r2SCAN+rVV10 predicts that SrSc$_2$Se$_4$ (#62) has a volume of 24.5 Å³ per atom. As measured, Nb (Im-3m) has a volume of 18.56 Å³/atom (diffraction). r²SCAN gives Nb (#66) a volume of 18.5 Å³ per atom. In experiments on BaNdGaO4 (P212121), the volume is 14.85 Å³/atom (diffraction). r²SCAN predicts that BaNdGaO4 (P212121) has a volume of 14.8 Å³ per atom. r2SCAN+rVV10 gives BaBi$_2$S$_4$ (#174) a volume of 26.9 Å³ per atom.